When WAs (#186) is calculated with PBE, the volume is 17.5 Å³ per atom.
We ran PBEsol on Pb$_2$LaNaO$_6$ (#123) and found that its volume is 14.9 Å³ per atom.
When Pb$_2$Pt (#157) is calculated with PBE+D3(BJ), the volume is 24.9 Å³ per atom.
When ZrHfScLiO$_6$ (#82) is calculated with PBE, the volume is 12.6 Å³ per atom.
When Ba3C (P63/mcm) (-1% biaxial strain in the (0001) plane) is calculated with PET-OMat-S (machine-learned potential), the volume is 46.7 Å³ per atom.
We ran SCAN on PtCoIrSi$_6$ (#156) (at 4.5 GPa) and found that its volume is 14.1 Å³ per atom.
We ran LDA on AlB$_7$N$_8$ (#25) and found that its volume is 9.4 Å³ per atom.
We ran PET-OMat-S (machine-learned potential) on Ga2CS (P3m1) and found that its volume is 16.5 Å³ per atom.
We ran MACE-MPA-0 (machine-learned potential) on AlGa$_7$P$_8$ (#156) and found that its volume is 21.0 Å³ per atom.
We ran PBEsol on V$_2$Se$_5$ (#139) (at 3 GPa) and found that its volume is 31.3 Å³ per atom.
When B27 iron monoboride (ferromagnetic (010) planes stacked antiferromagnetically) is calculated with PBE, the volume is 8.0 Å³ per atom. Measurements on FeB (Pnma) find a volume of 8.23 Å³/atom (300 K, diffraction).
When Na$_3$Cl$_2$I (#164) is calculated with PBE, the volume is 26.7 Å³ per atom.
When Co$_4$GeSi$_3$ (#146) is calculated with r2SCAN, the volume is 10.9 Å³ per atom.
We ran r2SCAN+D3(BJ) on ZnSnO$_2$ (#6) (at 16 GPa) and found that its volume is 12.3 Å³ per atom.
When AlB2-type tungsten diboride is calculated with LDA, the volume is 8.5 Å³ per atom. Experiment gives it a volume of 8.03 Å³/atom (diffraction).
We ran LDA on In$_2$GaN$_2$As (#156) and found that its volume is 17.1 Å³ per atom.
We ran PET-OMAD-S (machine-learned potential) on Al$_2$GaInP$_4$ (#25) and found that its volume is 21.5 Å³ per atom.
When MnS (Fm-3m) is calculated with PBEsol (remark: not the ground state), the volume is 15.3 Å³ per atom. As measured, it has a volume of 17.82 Å³/atom (diffraction).
We ran PET-MAD-S 1.6 (machine-learned potential) on Ru$_2$NbTa (#99) (at 8 GPa) and found that its volume is 15.3 Å³ per atom.
When SnMgLi$_2$Ge$_2$ (#160) (-0.8% biaxial strain parallel to (0001)) is calculated with PET-MAD-S 1.6 (machine-learned potential), the volume is 20.8 Å³ per atom.
When rock-salt aluminum arsenide (#225) is calculated with PBE, the volume is 18.6 Å³ per atom. In the lab, AlAs (F-43m) shows a volume of 22.67 Å³/atom (diffraction).
When β-Mg3As2 (P-3m1) is calculated with LDA, the volume is 20.6 Å³ per atom. In experiments on Mg3As2 (Pn-3m), the volume is 22.70 Å³/atom (diffraction).
We ran PBEsol on CoIr (#166) (-1.6% biaxial strain parallel to (0001)) and found that its volume is 12.1 Å³ per atom.
When AgNi (#166) is calculated with MACE-MPA-0 (machine-learned potential), the volume is 14.5 Å³ per atom.
We ran PBEsol on GeTeO$_4$ (#65) and found that its volume is 11.8 Å³ per atom.
We ran PBEsol on gamma-copper(I) bromide (-0.8% [110] uniaxial strain) and found that its volume is 21.8 Å³ per atom. Experiment gives unstrained CuBr (F-43m) a volume of 23.03 Å³/atom (diffraction).
We ran GFN1-xTB (tight binding) on Al$_4$NP$_2$As (#160) and found that its volume is 19.3 Å³ per atom.
When VBiO2F2 (C2/c) is calculated with PBE+U, the volume is 14.6 Å³ per atom.
When LaSbSc$_2$O$_6$ (#155) is calculated with CHGNet 0.3.0 (machine-learned potential), the volume is 13.2 Å³ per atom.
When Zn$_5$S$_4$Se (#119) is calculated with RPBE, the volume is 22.2 Å³ per atom.
When MgCaAsBr (#25) is calculated with PET-OMAD-S (machine-learned potential), the volume is 31.7 Å³ per atom.
We ran CHGNet 0.3.0 (machine-learned potential) on epsilon-iron monosilicide (#198) (-0.5% biaxial strain parallel to (111)) and found that its volume is 10.9 Å³ per atom.